{"formula": "CdZnSn2O6", "sg": "R3", "case": "-2.4% (0001) biaxial strain", "xc": "GLLB-SC", "calculated band gap [eV]": 3.05}
{"formula": "In2GaAs2Sb", "sg": "I4mm", "xc": "PBEsol", "calculated band gap [eV]": 0.00}
{"formula": "SnGeSiN4", "sg": "Pm", "xc": "PBE0@PBE", "calculated band gap [eV]": 3.61}
{"formula": "WSSe", "sg": "P3m1", "xc": "GFN1-xTB (tight binding)", "calculated band gap [eV]": 1.27, "experimental value": "WSSe (P3m1): optical gap = 1.9 eV (film, 1 layer, 0 K, photoluminescence)"}